{"formula": "GePt₇Si₆", "sg": "P4/mmm, tetragonal", "xc": "SevenNet-0 (machine-learned potential)", "remark": "doubtful: it relaxed to a cell whose proportions differ from the given one's by over 8%; without LO-TO splitting", "top zone-centre optical mode [cm-1]": 305}
{"formula": "MoNb₁₁", "sg": "Immm, orthorhombic", "xc": "PET-MAD-S 1.6 (machine-learned potential)", "remark": "without LO-TO splitting", "top zone-centre optical mode [cm-1]": 196}
{"formula": "Rh7Co", "sg": "Fm-3m", "xc": "GGA-PBEsol", "remark": "not the ground state; without LO-TO splitting", "top zone-centre optical mode [cm-1]": 264}
{"formula": "HfNiSi3", "sg": "Cmmm", "xc": "HSE", "remark": "without LO-TO splitting", "top zone-centre optical mode [cm-1]": 520}
{"formula": "Ba₂GeO₆Ta", "sg": "P4/mmm, tetragonal", "xc": "HSE", "remark": "without LO-TO splitting", "top zone-centre optical mode [cm-1]": 596}
{"formula": "MgCdHgSe3", "sg": "C2221", "xc": "PET-MAD-S 1.6+D3(BJ) (machine-learned potential)", "remark": "without LO-TO splitting", "top zone-centre optical mode [cm-1]": 295}
{"formula": "C₂₈H₃₀O₂S₂", "sg": "P1̄, triclinic", "xc": "PET-OMat-S+D3(BJ) (machine-learned potential)", "remark": "without LO-TO splitting", "top zone-centre optical mode [cm-1]": 3110}
{"formula": "CeFeGa₂", "sg": "Cmcm, orthorhombic", "xc": "PET-OMat-S (machine-learned potential)", "remark": "without LO-TO splitting", "top zone-centre optical mode [cm-1]": 251}
{"formula": "TaCr5", "sg": "Cmmm", "xc": "SevenNet-l3i5 (machine-learned potential)", "remark": "without LO-TO splitting", "top zone-centre optical mode [cm-1]": 287}
{"formula": "carbon disulfide", "sg": "P4₂/mnm, tetragonal", "xc": "LDA", "remark": "without LO-TO splitting", "top zone-centre optical mode [cm-1]": 1526, "measured": "CS2 (Cmce): highest zone-centre phonon = 1530 cm⁻¹ (ATR infrared)"}
{"formula": "CuNiTi₄", "sg": "P4/mmm, tetragonal", "xc": "EAM (force field)", "remark": "doubtful: it relaxed to a cell whose proportions differ from the given one's by over 8%; without LO-TO splitting", "top zone-centre optical mode [cm-1]": 275}
{"formula": "In7AsSb6", "sg": "I-4m2", "xc": "PET-OMAD-S (machine-learned potential)", "remark": "without LO-TO splitting", "top zone-centre optical mode [cm-1]": 193}
{"formula": "Br₂GaI", "sg": "C2/m, monoclinic", "xc": "MACE-MPA-0+D3(BJ) (machine-learned potential)", "remark": "without LO-TO splitting", "top zone-centre optical mode [cm-1]": 214}
{"formula": "AlCFe₂Pd", "sg": "P4/mmm, tetragonal", "xc": "GGA-PBEsol", "remark": "without LO-TO splitting", "top zone-centre optical mode [cm-1]": 711}
{"formula": "H₄NiSr₂", "sg": "I4/mmm, tetragonal", "xc": "GGA-PBEsol", "remark": "without LO-TO splitting", "top zone-centre optical mode [cm-1]": 1772}
{"formula": "RhCu2Al3", "sg": "P-3m1", "xc": "BEEF-vdW", "remark": "without LO-TO splitting", "top zone-centre optical mode [cm-1]": 301}
{"formula": "CuGeSr₂", "sg": "R3m, rhombohedral", "xc": "GGA-PBEsol", "remark": "without LO-TO splitting", "top zone-centre optical mode [cm-1]": 191}
{"formula": "CrRh₅", "sg": "P4/mmm, tetragonal", "xc": "PET-OMat-S (machine-learned potential)", "remark": "without LO-TO splitting", "top zone-centre optical mode [cm-1]": 260}
{"formula": "rorisite (CaFCl)", "sg": "P4/nmm", "case": "+2.4% biaxial strain in the (001) plane", "xc": "HSE", "remark": "without LO-TO splitting", "top zone-centre optical mode [cm-1]": 328}
{"formula": "InAlB2P4", "sg": "I-42m", "xc": "GGA-PBEsol", "remark": "without LO-TO splitting", "top zone-centre optical mode [cm-1]": 649}
{"formula": "GaInN₂", "sg": "R3̄m, rhombohedral", "xc": "SevenNet-0 (machine-learned potential)", "remark": "without LO-TO splitting", "top zone-centre optical mode [cm-1]": 531}
{"formula": "AuAgO2", "sg": "R-3m", "xc": "SevenNet-l3i5 (machine-learned potential)", "remark": "without LO-TO splitting", "top zone-centre optical mode [cm-1]": 487}
{"formula": "oxammite (C₂H₁₀N₂O₅)", "case": "at 2 GPa", "xc": "PET-MAD-S 1.6+D3(BJ) (machine-learned potential)", "remark": "without LO-TO splitting", "top zone-centre optical mode [cm-1]": 3323}
{"formula": "Al₃Co₈Mg₄Si", "sg": "Pm3̄m, cubic", "xc": "GGA-PBEsol", "remark": "without LO-TO splitting", "top zone-centre optical mode [cm-1]": 403}